1. Cu1 Na1 Se4 Y2 (space group Cmcm, #63): r2SCAN G-modulus 28 GPa, elastic modulus (E) 70 GPa
2. As9 Sb1 Ti2 W3 (space group C2/m, #12), (0 0 1) facet, slab: large: BEEF-vdW, on RPBE's structures BEEF-vdW hydrogen adsorption energy E$_{ads}$ 0.25 eV, BEEF-vdW adsorption energy of CO -0.74 eV, BEEF-vdW adsorption energy of H relative to that of CO 1.00 eV
3. Be1 Cd1 S4 Zn2 (space group Pmn2$_{1}$, #31): r2SCAN G-modulus 35 GPa, elastic modulus (E) 91 GPa
4. ordered ThGe$_{0.125}$Si$_{0.875}$ (space group Cm, #8): r2SCAN bulk modulus B$_{0}$ 97 GPa
5. Ba3 Sb1 Te1 (space group P3m1, #156): vdW-DF3-opt2 interlayer slip barrier per unit area 1.02 meV/Å^2, barrier height for layer gliding (at the higher-barrier gap where there are two) 1.02 meV/Å^2
6. KSr7Al4Nb4O24 (space group P-43m): r2SCAN G-modulus 111 GPa, elastic modulus (E) 276 GPa
7. Al1 As24 B1 Mg15 P8 Si15 (space group P1, #1), (1 1 0) facet: r2SCAN (remark: may be polar) γ$_{surf}$ 0.8 J m-2
8. F28 In1 K11 Zn8 (space group C2/m, #12): r2SCAN+rVV10 cell volume per atom 14 Å³ per atom
9. Ge2 Hf1 (space group P4/nmm, #129), (1 1 2) facet: r2SCAN γ$_{surf}$ 1.0 J m-2
10. O6 Pd2 Se1 Te1 (space group Pm, #6), (0 1 0) facet: r2SCAN+rVV10 γ$_{surf}$ 0.9 J m-2
11. ordered RhIn$_{0.5}$Ga$_{0.5}$ (space group P4/mmm, #123), (0 0 1) facet: r2SCAN+rVV10 γ$_{surf}$ 1.8 J m-2
12. rocksaline MgMoN$_{2}$, elements: metals: r2SCAN minimum swap energy ΔE$_{swap}$ over pairs of unlike atoms 5.75 eV
13. Bi4 Mo1 S24 Sc11 (space group Pm, #6): HSE06 theoretical energy gap 2.1 eV
14. Bi1 Cu1 S1 (space group P1, #1): r2SCAN magnetic moment per atom 0.0 μ_B/atom
15. Ca1 Cs7 F23 Te5 (space group P$\bar{1}$, #2): HSE06 theoretical energy gap 2.8 eV
16. Cs2 F2 Gd1 H4 Na1 (space group Imm2, #44): an estimate of Ce³⁺'s light (PBEsol ΔSCF and a learned potential's force constants) estimated ΔE$_{Stokes}$(Ce³⁺) 0.33 eV, estimated bandwidth of each component of the Ce³⁺ emission doublet at 300 K 324 meV